Computed values

[PBEsol+DMFT at 600 K with U = 6.2 eV] MnAl2O4 spinel (Fd-3m), u: 6.2, double counting: following, kelvin: 600: magnetic-ion character at the poorer band edge in DMFT, set to 0 if gapless or if a wide band determines the gap = 0.0 %
[r²SCAN+D4] H4P3O2Cl7 (P1): density = 1.83 g/cc, formation energy ΔEcp relative to the most competing phases = 81 meV per atom
[DFT-HSE06] TlCoMn3O8 (P-3m1): theoretical smallest direct gap = 3.26 eV
[DFT-PBE] CsI (Fm-3m): theoretical smallest direct gap = 3.87 eV [observed: CsI (Pm-3m): optical gap 5.88 eV (9 K, three-photon spectroscopy)]
[r²SCAN+D4] ordered Ge0.5Si0.5F4 (P-42_1m): total magnetic moment per atom = 0.00 μB per atom
[DFT-r2SCAN] KGeIO6 (P312): density = 4.20 g/cc, formation energy ΔEcp relative to the most competing phases = 6 meV per atom, atomisation energy per atom = 3.71 eV atom⁻¹
[DFT-HSE06] CsSbF6 (R-3): theoretical E_gap = 7.85 eV
[r²SCAN+rVV10] PbBi2O6 (lead bismuth oxide) (P-31m): density = 8.44 g/cc, formation energy ΔEcp relative to the most competing phases = 89 meV per atom, atomisation energy per atom = 3.85 eV atom⁻¹
[DFT-r2SCAN] La4Cu3MoO12 (lanthanum copper molybdenum oxide) (Im-3m): V/N = 12.2 Å³/atom [observed: La4Cu3MoO12 (Pm): volume 14.90 Å³/atom (153 K, diffraction)]
[PBE+U] V2SiO4 (Fd-3m): maximum atomic magnetic moment μ_max = 2.16 μB, saturation magnetization = 0.00 T, energy advantage of parallel spin alignment over the best alternative arrangement = -299 meV per magnetic atom
[DFT-HSE06] BaWO4 (barium tungsten oxide) (Cmc2_1): theoretical smallest direct gap = 3.80 eV
[r²SCAN+U] CuCrO2 (copper chromium oxide) (R-3m): formation enthalpy = -1.75 eV atom⁻¹ [observed: formation enthalpy -670.8 kJ/mol (delafossite 3R, powder, 298 K, third-law analysis of literature emf data with measured heat capacity)]
[DFT-r2SCAN] Cr4F11 (chromium fluoride) (C2/c): density = 3.43 g/cc, formation energy ΔEcp relative to the most competing phases = 42 meV per atom, atomisation energy per atom = 4.57 eV atom⁻¹
[DFT-HSE06] Cs2PbF6 (cesium lead fluoride) (P-3m1): theoretical smallest direct gap = 5.81 eV
[DFT-r2SCAN] SrYbAg2Sb2 (strontium ytterbium silver antimonide) (P3m1), NSP calculation: V/N = 26.6 Å³/atom
[DFT-r2SCAN] NaCa2N6 (Immm): density = 2.68 g/cc, formation energy ΔEcp relative to the most competing phases = 24 meV per atom, atomisation energy per atom = 4.22 eV atom⁻¹, DOS at the Fermi level = 0.34 per eV per atom